Calculated properties

HSEsol run on AlPS4 (No. 82), (1 0 0) surface plane, 8.3 Å thick layer finished: computed direct band gap = 3.192 eV
DFT (PBE) run on rutile-type SiO2, (1 1 0) surface plane, 5.9 Å thick layer finished: computed direct band gap = 4.260 eV; vs observed: bulk SiO2 (P42/mnm): optical gap 8.75 eV (single crystal, 290 K, optical absorption threshold)
DFT (LDA) run on Al2Si2O7, (001)-oriented film, around 9 Å in thickness, indices relative to the ordered structure's axes, outermost Al exchanged for Ga finished: computed direct band gap = 3.989 eV
SCAN run on Hf2ZrTiN4Br4 (No. 42) finished: computed direct band gap = 1.739 eV